full-Heusler Co₂MnGe / HSE06+D3 / Co spin moment 1.13 μ_B / Mn spin moment 3.50 μ_B; vs measured: ordered moment 0.75 μB (for Co, spin moment, neutron scattering), ordered moment 3.25 μB (for Mn, XMCD)
SnNb2O6 in C2/c, on the r2SCAN structure / G0W0@r2SCAN, plus r2SCAN's shift by spin-orbit coupling / calculated smallest valence-to-conduction band separation at the same k-point 3.19 eV
BaCuSF in P4/nmm / PBE / volume per atom 19 A^3/atom
orthorhombic Sb₂S₃ / MS2 / unit-cell edge length a 11.692 angstrom / unit-cell parameter b 3.835 angstrom / unit-cell parameter c 11.209 angstrom; vs measured: a = 11.311, b = 3.839, c = 11.223 Å (diffraction, on the paper's own axes)
beta-NbPt₃ / r2SCAN / unit-cell parameter c 9.340 angstrom / lattice parameter β 100.68 degrees
γ-LiAlO₂ / r2SCANh / formation energy -3.0 eV atom⁻¹; vs measured: formation enthalpy -1190 kJ/mol (298 K, Kubaschewski's thermochemical tables)
face-centered cubic Pb / PBE0 / bulk modulus K 45 GPa; vs measured: bulk modulus 45.8 GPa (293 K, typical value)
GdAlO₃ perovskite in Pnma / r2SCAN+D3, with HSE06's ε∞ / total (electronic + ionic) dielectric constant 19; vs measured: static permittivity 19.5
C15 CaAl₂ in Fd3̄m / rev-vdW-DF2 / bulk modulus K 58 GPa; vs measured: bulk modulus 47 GPa
chalcopyrite CdGeP₂ / vdW-DF-cx / formation energy -0.1 eV atom⁻¹; vs measured: formation enthalpy -97.2 kJ/mol
Cu6Sn5 in C2/c / PBE / volume per atom 18 A^3/atom; vs measured: volume 17.78 Å³/atom (diffraction)
Y-124 (Ba₂YCu₄O₈) / PBE0 / formation energy -1.7 eV atom⁻¹
Cu2ZnSnS4 in I-4 / revPBE+D3 / volume per atom 19 A^3/atom; vs measured: volume 20.02 Å³/atom (293 K, diffraction)
rock-salt LiI / BEEF-vdW / unit-cell edge length a 6.046 angstrom; vs measured: a = 6 Å (rock salt, X-ray diffraction)
trogtalite (CoSe₂) / r2SCAN / volume per atom 17 A^3/atom; vs measured: volume 16.76 Å³/atom (diffraction)
hercynite (FeAl₂O₄) / optB86b-vdW / Fe spin moment 3.14 μ_B
sulvanite Cu₃VS₄ / RPBE / formation energy -0.6 eV atom⁻¹
AgBiP₂S₆ in P1̄, on the r2SCAN+rVV10 structure / B3LYP (remark: it relaxed far from the starting structure) / calculated smallest valence-to-conduction band separation at the same k-point 2.55 eV; vs measured: band gap 1.7 eV (powder, 295 K, diffuse reflectance)
rock-salt LiBr in Fm3̄m / MS2 / volume per atom 20 A^3/atom; vs measured: volume 20.81 Å³/atom (diffraction)
demicheleite-(Br) (BiSBr) / HSEsol / formation energy -0.6 eV atom⁻¹; vs measured: formation enthalpy -168.2 kJ/mol (powder, 298 K, decomposition pressure measurements)
CeRhAs in Pnma / optB86b-vdW / Ce spin moment 0.00 μ_B
half-Heusler DyNiSb / LDA / volume per atom 20 A^3/atom; vs measured: volume 20.92 Å³/atom (diffraction)
Ca₃ZrSi₂O₉ in P2₁/c / HSE06 / high-frequency dielectric constant ε_∞ 2.98
defect chalcopyrite ZnGa2Se4 in I-4 / r2SCAN+rVV10 / volume per atom 24 A^3/atom